First-principles data

| crystal | space group | system | functional | remark | result | experiment |
|---|---|---|---|---|---|---|
| spinel CdAl2S4 | Fd-3m | - | LDA | - | hole mass (harmonic mean over directions) 0.665 m_e | - |
| potassium zinc phosphide (KZnP) | No. 187 | keeping the KZnAs lattice | PBEsol | - | mean distance to the nearest neighbour 2.788 Å; mean distance from the P site to its 3 nearest neighbours 2.418 Å | - |
| scheelite-type CaSeO4 | - | keeping the CaMoO4 lattice | PBEsol | - | mean electron effective mass 0.53 m_e | - |
| 2H-SnS2 | - | - | PBE+D3(BJ) | - | lattice constant a 3.668 Å; lattice constant c 5.781 Å; density 4.508 g/cm³; mean distance to the nearest neighbour 2.582 Å; shortest distance from S to its first shell of neighbours 2.582 Å; longest distance from S to its first shell of neighbours 2.582 Å | a = 3.646, c = 5.88 Å (CdI2 type), density 4.5 g/cm³ (hexagonal) |
| antifluorite Na2Se | No. 225 | +2% biaxial strain parallel to (001) | HSE06@PBE | - | theoretical band gap 2.81 eV | - |
| tantalum titanium carbide (Ta3TiC2) | No. 156 | - | PET-OMat-S (machine-learned potential) | without LO-TO splitting | highest zone-center phonon frequency 629 cm-1 | - |
| Cr3Si-type Ti3Hg | - | - | RPBE | - | density of states within about 0.2 eV of the Fermi level 0.919 states/eV per atom | - |
| CuAu-ordered InGaP2 | P-4m2 | - | PET-OMAD-S (machine-learned potential) | - | shear modulus (Hill average) 34.58 GPa; Young's modulus (Hill average) 89.19 GPa; highest zone-centre vibration of the computed cell 334.4 cm⁻¹; energy of mixing from InP and GaP in the F-43m structure 21.75 meV/atom; Poisson's ratio (Hill average) 0.290; longitudinal speed of sound in a polycrystal 5.087 km/s | - |
| lithium magnesium phosphide (LiMg2P2) | No. 139 | - | PBEsol | - | lowest optical phonon at the zone centre (negative if imaginary) -118.4 cm⁻¹ | - |
| D022 TaGa3 | - | - | PBEsol | - | phonon-limited resistivity at 300 K 27.6 μΩ cm | - |
| calcium chloride (CaCl2) | No. 225 | - | PET-OMAD-S (machine-learned potential) | - | shear modulus (Hill average) 14.71 GPa; Young's modulus (Hill average) 39.58 GPa; elastic constant C11 91.61 GPa; elastic constant C12 18.04 GPa; elastic constant C44 7.08 GPa; Poisson's ratio (Hill average) 0.345 | - |
| titanium niobium carbide (TiNbC2) | No. 123 | - | PBEsol | - | formation energy -0.81 eV/atom | - |
| HfZr2N3 | P-3m1 | - | PBEsol | - | resistivity times mean free path, ρλ (along c) 7.986 10⁻¹⁶ Ω m²; Poisson's ratio (Hill average) 0.249; longitudinal speed of sound in a polycrystal 7.180 km/s; transverse speed of sound in a polycrystal 4.150 km/s; elastic Debye temperature 604.8 K | - |
| rocksalt ScSe | No. 225 | - | SevenNet-l3i5 (machine-learned potential) | - | volume 20.6 Å³/atom | volume 20.09 Å³/atom (diffraction) |
| fluorite CaF2 | - | - | PBEsol | without LO-TO splitting | highest zone-center phonon frequency 320 cm-1 | highest zone-centre phonon 320 cm⁻¹ (fluorite, Raman spectroscopy) |
| rock-salt CaSe | Fm-3m | at 3 GPa | revPBE+D3(BJ) | - | theoretical smallest direct gap 2.969 eV | CaSe (NaCl type, Fm-3m) at ambient pressure: smallest direct gap 4.9 eV (single crystal, 2 K, direct gap at X point) |
| rhombohedral Sb | No. 166 | under 2 GPa pressure | PBEsol | doubtful | density of states within about 0.2 eV of the Fermi level 0.120 states/eV per atom | - |
| zinc-blende ZnS | F-43m | - | PBEsol | without LO-TO splitting | highest zone-center phonon frequency 281 cm-1 | highest zone-centre phonon 277 cm⁻¹ (Raman scattering at room temperature) |
| InBN2 | No. 115 | -0.5% biaxial strain parallel to (110) | PBEsol | - | longitudinal speed of sound in a polycrystal 7.625 km/s; transverse speed of sound in a polycrystal 4.200 km/s; elastic Debye temperature 650.6 K | - |
| calcite-type MgCO3 | - | - | PBEsol | - | elastic constant C13 60.97 GPa; elastic constant C33 150.3 GPa; elastic constant C44 56.17 GPa; Poisson's ratio (Hill average) 0.253; longitudinal speed of sound in a polycrystal 8.214 km/s; transverse speed of sound in a polycrystal 4.724 km/s | C13 58.8 GPa (magnesite), C33 156 GPa (magnesite), C44 58.4 GPa (Brillouin scattering), Poisson's ratio 0.251 (calcite type, 298 K, Hill average of single-crystal stiffnesses, ultrasonic pulse), longitudinal speed of sound 8.241 km/s (calcite type, 298 K, Hill average of single-crystal stiffnesses, ultrasonic pulse), transverse speed of sound 4.75 km/s (magnesite) |
| D022 NbAl3 | - | uniaxial [110] strain of -1% | PBEsol | - | lattice constant a 3.806 Å; lattice constant c 8.582 Å; density 4.644 g/cm³; mean distance to the nearest neighbour 2.677 Å; shortest distance from Al to its first shell of neighbours 2.677 Å; longest distance from Al to its first shell of neighbours 2.868 Å | unstrained NbAl3 (DO22, I4/mmm): density 4.5 g/cm³ (approximate); unstrained NbAl3 (I4/mmm): a = 3.841, c = 8.641 Å |
| wurtzite MgSe | P63mc | - | PBEsol | - | shear modulus (Hill average) 14.51 GPa; Young's modulus (Hill average) 39.54 GPa; elastic constant C11 69.22 GPa; elastic constant C12 41.25 GPa; elastic constant C13 35.74 GPa | - |
| graphite (C) | No. 194 | +1.5% biaxial strain parallel to (0001) | rev-vdW-DF2 | - | lattice constant a 2.505 Å; lattice constant c 6.639 Å; density 2.211 g/cm³; mean distance to the nearest neighbour 1.446 Å; shortest distance from C to its first shell of neighbours 1.446 Å; longest distance from C to its first shell of neighbours 1.446 Å | unstrained C (graphite, P63/mmc): a = 2.46, c = 6.69 Å (293 K), density 2.22 g/cm³ (theoretical density) |
| CaAl2Si2-type BaMg2As2 | - | - | PBEsol | - | formation energy -0.96 eV/atom | - |
| rocksalt YN | - | - | PBE | - | volume 14.7 Å³/atom | volume 14.50 Å³/atom (diffraction) |
| half-Heusler LiZnAs | - | under 16 GPa pressure | r²SCAN+rVV10 | - | volume 14.3 Å³/atom | - |
| B2PN | No. 8 | - | PBEsol | - | mean distance from N to its 4 nearest neighbours 1.675 Å; mean distance from P to its 4 nearest neighbours 1.890 Å | - |
| C40 TaSi2 | No. 180 | - | LDA | - | density of states within about 0.2 eV of the Fermi level 0.361 states/eV per atom | - |
| barium silver sulfide (BaAg2S2) | No. 139 | - | PBEsol | - | lowest optical phonon at the zone centre (negative if imaginary) 47.16 cm⁻¹ | - |
| CsBr2F | No. 123 | - | PET-OMAD-S (machine-learned potential) | - | volume 32.4 Å³/atom | - |
| lithium fluoride (LiF) | - | +1% biaxial strain parallel to (111) | SCAN | - | energy relative to the unstrained cell 0.388 meV/atom; mean in-plane stress, positive in tension 1.819 GPa | - |
| A15 Mo3Si | No. 223 | keeping the Mo3Ge lattice | PBEsol | - | mean distance to the nearest neighbour 2.527 Å; mean distance from the Si site to its 12 nearest neighbours 2.744 Å | - |